{"formula": "Al₃IrZr₂", "sg": "R-3m, no. 166", "case": "(01-15) surface", "xc": "DFT (r2SCAN)", "vacuum work function [eV]": 4.0}
{"formula": "FeMnB₃", "sg": "Cmcm, no. 63", "xc": "DFT (r2SCAN)", "crystallographic density Dx [g cm⁻³]": 5.83, "energy relative to the most stable decomposition products [meV/atom]": 131, "cohesive energy of the solid [eV atom⁻¹]": 5.48, "electronic density of states at the Fermi level N(EF) [per eV per atom]": 0.39}
{"formula": "Nb₂TiC₂", "sg": "R-3m, no. 166", "xc": "DFT (r2SCAN)", "crystallographic density Dx [g cm⁻³]": 6.83, "cohesive energy of the solid [eV atom⁻¹]": 7.32, "electronic density of states at the Fermi level N(EF) [per eV per atom]": 0.228}
{"formula": "CaFe2O4-type strontium yttrium oxide", "xc": "HSEsol", "calculated band gap Eg [eV]": 5.2, "experiment": "band gap 6.1 eV (vacuum-ultraviolet reflectance)"}
{"formula": "Ge₃Te₂Se", "sg": "P-3m1, no. 164", "xc": "r2SCAN+rVV10", "crystallographic density Dx [g cm⁻³]": 6.21, "energy relative to the most stable decomposition products [meV/atom]": 64, "cohesive energy of the solid [eV atom⁻¹]": 3.38}
{"formula": "ordered CaMg₀.₅Hg₀.₅S₂", "sg": "I-42m, no. 121", "xc": "derived from G0W0@HSE06", "one-shot GW bandgap correction ΔEg on top of HSE06 [eV]": 0.85}
{"formula": "Ga₃CuP₂Se₂", "sg": "P-4m2, no. 115", "xc": "DFT (r2SCAN)", "magnetic moment [μB/atom]": 0.0}
{"formula": "In₃Au₂Li₃", "sg": "R3m, no. 160", "xc": "the RPA on the bulk modulus (on r2SCAN's orbitals)", "RPA bulk modulus [GPa]": 68.9}
{"formula": "NbFeBa₄O₈", "sg": "P2₁/c, no. 14", "case": "(100) surface", "xc": "DFT (r2SCAN)", "specific surface energy [J m⁻²]": 0.6}
{"formula": "AlIn₂As₃", "sg": "I-4m2, no. 119", "xc": "the RPA on the bulk modulus (on r2SCAN's orbitals)", "RPA bulk modulus [GPa]": 64.5}
{"formula": "ZrMnOs", "sg": "Imma", "xc": "DFT (r2SCAN)", "G-modulus [GPa]": 84, "Young's modulus E [GPa]": 217}
{"formula": "Fe₆Sr₄O₁₃", "sg": "Iba2, no. 45", "xc": "r2SCAN+U", "G-modulus [GPa]": 58, "Young's modulus E [GPa]": 151}
{"formula": "MgTe₂O₅", "sg": "Pbcn, no. 60", "xc": "diffusion Monte Carlo on cohesion (with LDA's fixed nodes)", "cohesive energy E_coh from diffusion quantum Monte Carlo [eV atom⁻¹]": 3.98}
{"formula": "DyRb₃O₃", "sg": "C2/m, no. 12", "xc": "r2SCAN+rVV10", "remark": "4f moments left out", "magnetic moment [μB/atom]": 0.0}
{"formula": "La2Pd2O5", "sg": "P42/m", "case": "carriers: holes", "xc": "hybrid DFT (HSE06)", "minimum effective mass of holes over all directions at the HSE06 level [m_0]": 2.91, "HSE06 hole effective mass along the heaviest direction [m_0]": 14.43, "assured HSE06 hole DOS effective mass [m_0]": 4.04, "hole Fermi surface complexity factor (HSE06)": 1.2, "assured hole complexity factor calculated with the HSE06 hybrid functional": 1.1, "smallest HSE06 direct gap between the top two valence bands near the band edge [eV]": 0.09}
{"formula": "Ti₉O₂N₄", "sg": "P-3c1, no. 165", "case": "(10-12) surface", "xc": "DFT (r2SCAN)", "vacuum work function [eV]": 3.1}
{"formula": "GaY₂As", "sg": "Cmcm, no. 63", "xc": "DFT (PBEsol)", "V/N [A^3/atom]": 24}
{"formula": "WSi", "sg": "P2₁3, no. 198", "case": "(210) surface", "xc": "DFT (r2SCAN)", "vacuum work function [eV]": 4.6}
{"formula": "y-yttrium pyrosilicate", "case": "(001) surface", "xc": "DFT (r2SCAN)", "ionization energy [eV]": 7.5}
{"formula": "wurtzite gallium(III) phosphide", "xc": "G0W0@HSE06", "smallest direct quasiparticle gap from G0W0 on top of HSE06 [eV]": 2.48, "Eg^dir − Eg (HSE06+G0W0) [eV]": 0.00, "experiment": "GaP (wurtzite, P63mc): band gap 2.13 eV (nanostructure, 4 K)"}
{"formula": "Fe₅SiO₈", "sg": "R3m, no. 160", "xc": "r2SCAN+U", "stabilization energy of the most stable spin configuration found, collinear or not, relative to the trial's own configuration [meV per magnetic atom]": 0.0, "non-collinear energy gain ΔE at fixed cell and atomic positions [meV per magnetic atom]": 0.0, "E(lowest collinear) − E(noncollinear) [meV per magnetic atom]": 0.0, "energy lowering from the most stable planar or collinear to a non-coplanar spin structure [meV per magnetic atom]": 0.0, "energy of the FM state above the lowest magnetic order (collinear or noncollinear) [meV per magnetic atom]": 129, "magnetisation μ₀M with spins free to rotate [T]": 0.96}
{"formula": "double perovskite CaSr₂TeO₆", "xc": "DFT (r2SCAN)", "magnetic moment [μB/atom]": 0.0}
{"formula": "Sr4Ti3O10", "sg": "I4/mmm", "xc": "r2SCAN+U+rVV10", "calculated band gap Eg [eV]": 2.5, "experiment": "Sr4Ti3O10 (I4/mmm): band gap 3.39 eV (film, 49.3 nm, in the basal plane, ellipsometry and reflectivity)"}
{"formula": "TiZn₂ON₂", "sg": "P2₁, no. 4", "xc": "hybrid DFT (HSE06)", "HSE06 bulk modulus [GPa]": 152.2, "shear modulus (HSE06) [GPa]": 58, "Young's modulus E from the HSE06 hybrid functional [GPa]": 154}
{"formula": "Ga₂Ni₉Mo", "sg": "P4/mmm, no. 123", "xc": "the RPA on the volume (on r2SCAN's orbitals)", "V_RPA [A^3/atom]": 11.55}
{"formula": "Al₂Mn₃B₂", "sg": "Cmmm, no. 65", "case": "(151) surface", "xc": "DFT (r2SCAN)", "specific surface energy [J m⁻²]": 2.1}
{"formula": "Nb₂₁S₈", "sg": "I4/m, no. 87", "xc": "DFT (r2SCAN)", "bulk modulus B [GPa]": 192}
{"formula": "WVO₄", "sg": "Pbcn, no. 60", "xc": "r2SCAN+U+rVV10", "V/N [A^3/atom]": 11}
{"formula": "tetragonal BiLaOS₂", "case": "(001) surface", "xc": "r2SCAN+rVV10", "ionization energy [eV]": 5.3}
{"formula": "Ga₃AuCa₄", "sg": "Pmm2, no. 25", "xc": "DFT (PBEsol)", "magnetic moment [μB/atom]": 0.0}
{"formula": "ferrous oxide (FeO)", "sg": "C2/c, no. 15", "case": "(31-1) surface", "xc": "DFT (r2SCAN)", "ionization energy [eV]": 3.4}
{"formula": "Zn₅Ni₄La₂", "sg": "Fmmm, no. 69", "xc": "DFT (r2SCAN)", "bulk modulus B [GPa]": 98}